Computed values

At the HSE level, BaMgO8S2 in #148 shows a volume per atom of 12.8 Å³/atom.
At the r2SCAN-L level, IrO6RhSr in #149 shows a volume per atom of 14.0 Å³/atom.
Experimentally, Cl3MoN (P-1) has a volume of 24.49 Å³/atom (diffraction). At the r2SCAN+rVV10 level, Cl3MoN in #2 shows a volume per atom of 24.5 Å³/atom.
According to r2SCAN+D3(BJ), AsSbSe4 in #8 has a volume per atom of 26.2 Å³/atom.
At the SevenNet-l3i5 (machine-learned potential) level, CoNi2Pt in #99 shows a volume per atom of 12.3 Å³/atom.
At the SG4 level, Cl3Fr4I3K2 in #164 shows a volume per atom of 46.7 Å³/atom.
At the GGA-PBEsol level, CsKTe3 in #36 shows a volume per atom of 39.7 Å³/atom.
According to GGA-PBEsol, Hf2MoSi2 in #127 has a volume per atom of 16.3 Å³/atom.
At the r2SCAN+D3(BJ) level, ordered MoSe1.5Te0.5 in #10 shows a volume per atom of 21.7 Å³/atom.
Experimentally, NbSe2 (P-6m2) has a volume of 21.56 Å³/atom (diffraction). According to rVV10, NbSe2 in #8 has a volume per atom of 22.9 Å³/atom.
At the GGA-PBEsol level, Nb2PtZr in #40 shows a volume per atom of 17.7 Å³/atom.
At the GGA-PBEsol level, Se5SrY4 in #12 shows a volume per atom of 24.1 Å³/atom.
At the r²SCAN level, In2HfCl2Br4 in C2/m shows a volume per atom of 31.4 Å³/atom.
At the SevenNet-l3i5 (machine-learned potential) level, AlIr4 in #87 shows a volume per atom of 14.4 Å³/atom.
According to HSE, GeMg2N4Sn in #7 has a volume per atom of 12.7 Å³/atom.
At the LDA level, Br4HgLi2 in #82 shows a volume per atom of 26.2 Å³/atom.
According to r²SCAN, HfIn2Pt18Ti3 in #107 has a volume per atom of 15.6 Å³/atom.
According to HSE, ordered Sr0.5Ca0.5Se2 in #125 has a volume per atom of 26.1 Å³/atom.
In the lab, O5Ta2 (Pmmm) shows a volume of 12.73 Å³/atom (diffraction). According to GGA-PBEsol, O5Ta2 in #55 has a volume per atom of 17.4 Å³/atom.
According to PET-OMAD-S (machine-learned potential), Sr2AgZn in Amm2 has a volume per atom of 30.3 Å³/atom.
At the MACE-MPA-0 (machine-learned potential) level, CdMg2O4Zn in #65 shows a volume per atom of 10.9 Å³/atom.
At the GGA-PBEsol level, Ca2Pt2Cd in Immm shows a volume per atom of 21.7 Å³/atom.
According to MACE-MPA-0 (machine-learned potential), LaNi2Pd2Pt in #65 has a volume per atom of 17.4 Å³/atom.
Experiment gives Fe2O7P2 (P21/c) a volume of 10.37 Å³/atom (296 K, diffraction). According to CHGNet 0.3.0 (machine-learned potential), Fe2O7P2 in #14 has a volume per atom of 11.5 Å³/atom.